| Compound | Space group | System | Functional | Remark | Result | experiment |
|---|---|---|---|---|---|---|
| Cu | - | (111)-oriented slab, about 8 Å thick, with Pd for the outermost Cu | MS2 | doubtful | vacuum work function 5.11 eV | - |
| Pb3Sn2S5 (010) surface | C2/m, monoclinic | 5.8 Å film | PBEsol | - | E_vac − E_CBM 3.00 eV | - |
| GeSb2SeTe3 | - | neutral Te vacancy (next to 3 Ge and 3 Sb) in a sheet, 28-atom cell | PBE | doubtful | ionization energy 5.02 eV | - |
| ordered In0.75Al0.125Ga0.125N | Cm, monoclinic | - | GFN1-xTB (tight binding) | - | cell volume per atom 16.0 Å³ per atom | - |
| GeSiN2O (010) surface | Cm, monoclinic | 7.5 Å film | RPBE | - | computed Eg^dir 1.562 eV | - |
| CdZn2In2O6 | R3m, rhombohedral | neutral antisite Zn on the In sublattice (Zn_In) (5-fold site), 44-atom cell | r²SCAN | - | total spin magnetic moment of the cell 1 μB; maximum site-projected spin moment 0.707 μB | - |
| HfZr3CN3 | Amm2 | - | r²SCAN | - | electronic density of states near the Fermi level (within about 0.4 eV) 0.274 states/eV per atom; Hf4CN3–Zr4CN3 mixing energy (Cmmm endmembers as reference) -5.311 meV per atom | - |
| Co3Pd | Pmm2, orthorhombic | In on the Pd site (In_Pd), 1 in 8 | LDA | - | energy of substitution 0.40 eV | - |
| ordered Zn0.25Cd0.75S | P-43m, cubic | Br on the S site (Br_S), 1 in 16 | LDA | - | computed width of the largest electronic gap close to EF 0.836 eV; computed highest occupied to lowest unoccupied eigenvalue gap 0.000 eV | - |
| In2GaSb3 | P3m1 | (11-20) surface, 4.5 Å film | LDA | - | computed Eg^dir 1.331 eV | - |
| pyrite PdSe2 (001) surface | - | 12.2 Å film | RPBE | - | electronic density of states near the Fermi level (within about 0.2 eV) 0.454 states/eV per atom | - |
| AgAl | R-3m, rhombohedral | neutral antisite Ag on the Al sublattice (Ag_Al), 32-atom cell | PBE | - | avg. 1NN radial relaxation around the defect (+ outward, − inward) 0.028 Å; maximum host-atom displacement Δr_max 0.074 Å | - |
| Cs2Y2Hg2Se3S3 | Cm | - | MACE-MPA-0 (machine-learned potential) | - | cell volume per atom 31.6 Å³ per atom | - |
| wurtzite InP (10-10) surface | P6_3mc, hexagonal | 14.6 Å film | revPBE | - | computed VBM–CBM gap 0.93 eV | InP (P63mc): band gap = 1.42 eV (nanostructure, 300 K, photoluminescence) |
| α-cristobalite SiO2 (100) surface | P4_32_12, tetragonal | 10.2 Å film | LDA | - | ionization energy 7.44 eV | SiO2 (amorphous): ionisation energy = 9.4 eV |
| WAl12 (001) surface | Im-3, cubic | 7.6 Å film | PBE | - | mean nearest-neighbour distance 2.689 Å; film thickness (nucleus to nucleus) 6.334 Å; separation of the closest pair of atoms 2.655 Å | - |
| ordered In0.75Ga0.25P | P-43m, cubic | - | PBE | - | cell volume per atom 25.0 Å³ per atom | - |
| anatase HfO2 | I41/amd | (100) surface, 7.9 Å film | PBE | - | E_vac − E_CBM 2.30 eV | HfO2 (phase not stated): electron affinity = 2.5 eV |
| GaSBr | Pmmn, orthorhombic | free-standing 2D crystal, 1 layer | HSE06@PBE | - | computed Eg^dir 2.392 eV | - |
| B2 CoGa | Pm-3m | (110) surface, 10.2 Å film | MS2 | - | vacuum work function 4.90 eV | - |
| W2GeSi3 | Amm2 | (010) surface, 9.1 Å film | PET-MAD-S 1.6 (machine-learned potential) | - | surface energy σ 2.00 J/m2 | - |
| PtNiGeSi (100) surface | Pmn2_1, orthorhombic | 5.4 Å film | PBE | - | vacuum work function 4.63 eV | - |
| LaAl4 | I4/mmm | (100) surface, 6.5 Å film | PBE | - | surface energy σ 0.92 J/m2 | - |
| 4H-SiC | P6_3mc, hexagonal | N on the C site (N_C) (site 1 of 2), 1 in 16 | PBE | - | energy of substitution 0.17 eV | - |